First-principles data

r²SCAN gives ZrGe in No. 198 a V/N of 19.6 Å³ per atom. When PrB2O4Cl (P-1) is measured, the volume is 13.12 Å³/atom (diffraction). HSE gives PrB2O4Cl in P-1 a V/N of 13.3 Å³ per atom. r²SCAN predicts that NaLiTiF6 in P-31c has a V/N of 12.2 Å³ per atom. Experimentally, Mg2Pb (Fm-3m) has a volume of 26.38 Å³/atom (293 K, diffraction). r²SCAN predicts that Mg2Pb in Fm-3m has a V/N of 26.6 Å³ per atom.